Benchmark for BiGaTeO6 (P312)

Band gap
- calculated, r²SCAN: 2.84 eV
- calculated, SCAN+rVV10: 2.65 eV
- calculated, G0W0 with spin-orbit coupling: 3.66 eV
- calculated, optB86b-vdW: 2.13 eV
- calculated, r²SCAN+rVV10: 2.83 eV
- calculated, HSEsol+SOC: 2.96 eV
- calculated, GGA-PBEsol: 2.22 eV
- calculated, LDA: 2.36 eV
- calculated, TM: 2.58 eV
- calculated, HLE17: 2.73 eV
- calculated, GW (G0W0 from r²SCAN): 4.16 eV
- calculated, PBE0: 4.37 eV
- calculated, RS-DDH: 4.03 eV
- calculated, HSE: 3.59 eV
- experiment: 3.49 eV (298 K, UV-vis diffuse reflectance)

Lattice constant c
- calculated, HSE: 5.015 Å
- calculated, r²SCAN: 5.009 Å
- experiment: 4.932 Å (single crystal)

Lattice constant a
- calculated, HSE: 5.153 Å
- calculated, r²SCAN: 5.163 Å
- experiment: 5.107 Å (single crystal)